Computed values

We ran HSE06@PBE on a (0001) slab of beta-Ge3N4 (slab thickness = 6.2 Å) and found that its ionization energy is 7.07 eV.
When a (010) slab of ordered Sb2Se1.5Te1.5 (space group #12) (slab thickness = 8.3 Å) is calculated with PBEsol, the ionization energy is 4.92 eV.
We ran PBE+D3 on a (10-10) slab of AlN (slab thickness = 13.5 Å) and found that its ionization energy is 5.62 eV. Experiment gives AlN (P63mc) an ionisation energy of 9.5 eV (air-exposed epitaxial film, unchanged after sputter and anneal, synchrotron ARUPS).
We ran PBEsol on a thin (100)-oriented layer of GeO2 (~11 Å thick) and found that its ionization energy is 8.33 eV.
We ran LDA on a (001) slab of rutile (TiO2) (slab thickness = 5.8 Å) and found that its ionization energy is 7.11 eV. Measurements on it find an ionisation energy of 7.57 eV (single crystal, (001) face, UPS work function plus XPS valence-band edge).
We ran PBEsol on a (100) slab of ordered NaCl0.6I0.4 (space group #12) (slab thickness = 18.4 Å) and found that its ionization energy is 6.58 eV.
When the (11-20) surface of wurtzite ZnTe (space group P63mc) (8.6 Å film) is calculated with PBEsol, the ionization energy is 5.36 eV. In experiments on ZnTe (F-43m), the ionisation energy is 5.79 eV.
We ran r2SCAN on a (100) slab of ordered Mg0.2Cd0.8Se0.4Te0.6 (space group #119) (slab thickness = 6.7 Å) and found that its ionization energy is 5.44 eV.
We ran HSE06@PBE on a (0001) slab of SnO2 (space group #154) (slab thickness = 8.5 Å) and found that its ionization energy is 8.94 eV. Experiment gives SnO2 (P42/mnm) an ionisation energy of 7.9 eV.
When a (11-20) slab of Sn3Ge2Si (space group #156) (H-capped slab of thickness 8.6 Å) is calculated with PBEsol, the ionization energy is 4.53 eV.
We ran PBE on a neutral Mo antisite on the W site (MoW) in a sheet of ordered W0.5Mo0.5Te2 (supercell of 36 atoms at an in-plane biaxial strain of +0.8%) and found that its ionization energy is 4.82 eV.
When the (10-10) surface of Pb2SnSeTe2 (space group P-3m1) (7.8 Å film) is calculated with LDA, the ionization energy is 4.99 eV.
When a (11-20) slab of ordered MgS0.6Se0.4 (space group #160) (slab thickness = 4.1 Å) is calculated with PBE+D3(BJ), the ionization energy is 6.11 eV.
We ran PBE on the (010) surface of InGaPAs (space group Cm) (4.1 Å film) and found that its ionization energy is 5.52 eV.
We ran PBE on the (001) surface of KO4Cl (space group Pnma) (10.9 Å film) and found that its ionization energy is 7.22 eV.
We ran revPBE on a (010) slab of Sn3Ge3SeS2Te3 (space group #8) (slab thickness = 6.2 Å) and found that its ionization energy is 4.29 eV.
When a (110) slab of GaSb (slab thickness = 17.3 Å) is calculated with PBE, the ionization energy is 4.32 eV. Experiment gives it an ionisation energy of 4.76 eV (single crystal, (110) face, photoelectric threshold).
When a (11-20) slab of ordered CdSe0.5Te0.5 (space group #156) (slab thickness = 6.7 Å) is calculated with HSE06@PBE, the ionization energy is 6.06 eV.
We ran PBE on a (010) slab of ordered Hf0.5Zr0.5O2 (space group #65) (slab thickness = 10.4 Å) and found that its ionization energy is 6.92 eV.
When the (10-11) surface of BaMg2Sb2 (space group P-3m1) (11.2 Å film) is calculated with PBE, the ionization energy is 4.61 eV.
When a (11-20) slab of Bi2Te3-type In2Te3 (slab thickness = 4.3 Å) is calculated with PBE, the ionization energy is 5.48 eV.
We ran PBE on a nanosheet of InBr and found that its ionization energy is 5.11 eV.
When a (11-20) slab of CaKCO3F (space group #187) (slab thickness = 10.3 Å) is calculated with PBE, the ionization energy is 5.69 eV.
We ran HSE06@PBE on a thin (11-20)-oriented layer of GaIn2As3 (~11 Å slab cut parallel to {110} of the cubic parent structure, with N occupying the outermost As sites) and found that its ionization energy is 5.15 eV.